First-principles data

WRhCoCu [F-43m]
functional: PBEsol
ΔE$_f$: 0.07 eV per atom

Fe3Co4Ga2 [P-3m1]
functional: LDA
calculated bandgap energy: 0.00 eV

CsBiSSe [R3m]
functional: HSE06
volume: 32.3 Å3/atom

TmMg$_3$ [Pm-3m], on the lattice of TmIn3
functional: LDA
calculated bandgap energy: 0.00 eV

BaZn$_2$Si$_2$O$_7$ [Cmcm]
functional: PET-OMAD-S (machine-learned potential)
volume: 14.0 Å3/atom
experiment: BaZn2Si2O7 (Cmc21): volume = 13.93 Å³/atom (diffraction)

Cs$_2$TlBr$_3$ [Immm]
functional: mBEEF
ΔE$_f$: -1.74 eV per atom

Hf$_2$TiTe$_6$ [C2/m], +2% biaxial strain in the (100) plane
functional: SOGGA
DOS within ~0.2 eV of E$_F$: 0.354 states/eV per atom

PbCd$_2$S$_3$ [P3m1]
functional: HSE06
volume: 28.5 Å3/atom